Calculations on ordered In₀.₈Ga₀.₂As₀.₆Sb₀.₄ (010) (space group #8) (4.4 Å thick film) with HSE06 yield an ionization energy of 5.36 eV.
In the lab, ErTiGe (P4/nmm) shows an ordered moment of 8.6 μB (for Er, give or take 0.2, at 2 K, by neutron diffraction, on a powder). With PBEsol, we obtain for ErTiGe (space group P4/nmm) a density of states within about 0.2 eV of the Fermi level of 3.030 states/eV per atom, a spin polarisation near the Fermi level of -70.26 % and a largest spin moment on one atom of 2.551 μB.